[AM05] GaTa2Ge (R3m) (remark: doubtful: it includes the strain energy of another functional's geometry): ΔEf = -0.1 eV/atom
[vdW-DF2] Sn4SrSe2S3 (Imm2) (remark: doubtful): harmonic average of the effective mass of holes over crystal directions = 0.231 m0
[PET-OMAD-S (machine-learned potential)] InZnCuTi (Pmmm): lowest zone-centre optic mode frequency (negative when imaginary) = 60.80 cm-1
[r2SCAN] GaInBSb3 (Cm): average DOS within approximately ±0.2 eV of the Fermi level = 0.024 states/eV per atom
[HSE06] copper monosulfide (P63mc), -2.4% biaxial strain in the (0001) plane: cell volume per atom = 17 Å3/atom; vs expt.: unstrained CuS (P63/mmc): volume = 17.01 Å³/atom (diffraction)
[PET-OMAD-S (machine-learned potential)] ZnMgSi2Sb4 (I-4): polycrystalline shear modulus in the Voigt-Reuss-Hill approximation = 23.46 GPa, E_Hill = 60.81 GPa, C11 = 71.60 GPa, C12 = 38.85 GPa, C13 = 39.73 GPa, C33 = 67.11 GPa
[r2SCAN] AlVZnO4 (Imma): average DOS within approximately ±0.4 eV of the Fermi level = 0.198 states/eV per atom, spin polarization near the Fermi level = 100 %, largest single-site spin moment (m_max) = 1.643 μ_B
[r2SCAN] Ga2Cu2SO3 (Cm): conduction-band effective mass = 0.43 m0